Computed values

formula & symmetry & measured & theory & volume [Å³ per atom] \\
\hline
hexagonal HfTa2V2C4As & #194 & - & r2SCAN & 11.7 \\
orthorhombic CuI (copper iodide) & #62 & CuI (F-43m): volume = 29.08 Å³/atom (diffraction) & HSE06+D3 & 25.9 \\